Computed values

crystal & symmetry & system & theory & result & measured \\
\hline
Sc$_3$InN$_4$ & R$\bar{3}$m & - & DFT-PBE & lattice parameter along the a axis 3.235 Å; unit-cell parameter c 31.39 Å; mass density 5.354 g/cm^3; average nearest-neighbor distance 2.266 Å; minimum distance from N to its nearest neighbors 2.246 Å; longest N–X distance (X = first-shell neighbor) 2.327 Å & - \\
CoAg2Al2 & R-3m & spins ferromagnetic & DFT-PBE & lattice parameter along the a axis 2.863 Å; unit-cell parameter c 32.21 Å; mass density 7.162 g/cm^3; average nearest-neighbor distance 2.607 Å & - \\
Ag$_2$Cu$_2$PF & P4mm & - & DFT (LDA) & lattice parameter along the a axis 4.158 Å; unit-cell parameter c 4.989 Å; mass density 7.562 g/cm^3; average nearest-neighbor distance 2.227 Å; minimum distance from F to its nearest neighbors 2.167 Å; longest F–X distance (X = first-shell neighbor) 2.424 Å & - \\
Ge$_7$Si & C2/m & under biaxial strain of +1% in the (001) plane & DFT-PBEsol & lattice parameter along the a axis 11.39 Å; b-axis length 8.075 Å; unit-cell parameter c 7.967 Å; mass density 4.861 g/cm^3; average nearest-neighbor distance 2.438 Å; minimum distance from Ge to its nearest neighbors 2.418 Å & - \\
InB$_3$N$_3$Sb & Pmm2 & pressurized to 2 GPa & PBE+D3(BJ) & lattice parameter along the a axis 2.637 Å; b-axis length 6.288 Å; unit-cell parameter c 8.436 Å; mass density 3.693 g/cm^3; average nearest-neighbor distance 1.595 Å; minimum distance from In to its nearest neighbors 2.248 Å & - \\
Hf$_3$ZrTiN$_5$ & Imm2 & under biaxial strain of -0.75% in the (001) plane & DFT-r2SCAN & lattice parameter along the a axis 3.147 Å; b-axis length 4.452 Å; unit-cell parameter c 15.95 Å; mass density 11.07 g/cm^3; average nearest-neighbor distance 2.213 Å; minimum distance from Zr to its nearest neighbors 2.226 Å & - \\
Co2Ni2Pb3Sb9 & Cm & - & DFT-PBE & lattice parameter along the a axis 12.83 Å; b-axis length 9.471 Å; unit-cell parameter c 9.149 Å; conventional-cell β 134.4 degrees & - \\
Co$_6$B$_2$Sn$_5$ & P$\bar{6}$2m & - & DFT-PBE & lattice parameter along the a axis 6.384 Å; unit-cell parameter c 5.267 Å & - \\
rock-salt VN & Fm$\bar{3}$m & - & DFT-PBEsol & lattice parameter along the a axis 4.088 Å; mass density 6.315 g/cm^3; average nearest-neighbor distance 2.044 Å & a = 4.118 Å (fcc), density = 6.102 g/cm³ (NaCl type, X-ray density) \\
L11 NiCu & - & under biaxial strain of +2% in the (0001) plane & DFT-PBEsol & lattice parameter along the a axis 2.523 Å; unit-cell parameter c 12.04 Å; mass density 9.174 g/cm^3; average nearest-neighbor distance 2.480 Å; minimum distance from Cu to its nearest neighbors 2.480 Å; longest Cu–X distance (X = first-shell neighbor) 2.523 Å & - \\
Cs$_2$HfCl$_3$Br$_3$ & R3m & pressurized to 3 GPa & DFT-PBEsol & lattice parameter along the a axis 7.128 Å; unit-cell parameter c 17.34 Å; mass density 5.159 g/cm^3; average nearest-neighbor distance 2.724 Å; average distance from the Hf site to its 6 nearest neighbors 2.503 Å & - \\
NaBiS$_2$ & R$\bar{3}$m & under biaxial strain of +1.6% in the (0001) plane & DFT-PBEsol & lattice parameter along the a axis 4.077 Å; unit-cell parameter c 19.88 Å; mass density 5.153 g/cm^3; average nearest-neighbor distance 2.856 Å; minimum distance from S to its nearest neighbors 2.833 Å; longest S–X distance (X = first-shell neighbor) 2.926 Å & - \\
YSc$_3$InN$_5$ & Imm2 & pressurized to 15 GPa & DFT-r2SCAN & lattice parameter along the a axis 3.202 Å; b-axis length 4.548 Å; unit-cell parameter c 15.91 Å; mass density 5.859 g/cm^3; average nearest-neighbor distance 2.222 Å; minimum distance from N to its nearest neighbors 2.170 Å & - \\
NaLaZr$_2$O$_6$ & Pmm2 & - & DFT-PBE & lattice parameter along the a axis 4.110 Å; b-axis length 8.325 Å; unit-cell parameter c 4.200 Å; mass density 5.088 g/cm^3; average nearest-neighbor distance 2.140 Å; minimum distance from La to its nearest neighbors 2.476 Å & - \\
TaW$_3$Ag & Cm & - & DFT-r2SCAN & lattice parameter along the a axis 13.36 Å; b-axis length 4.585 Å; unit-cell parameter c 2.717 Å; mass density 16.90 g/cm^3; average nearest-neighbor distance 2.717 Å; conventional-cell β 97.27 degrees & - \\
Pt$_5$InP & P4/mmm & - & DFT-PBE & lattice parameter along the a axis 3.995 Å; unit-cell parameter c 7.077 Å; mass density 16.48 g/cm^3; average nearest-neighbor distance 2.561 Å & a = 3.95, c = 6.981 Å (powder, Rietveld refinement) \\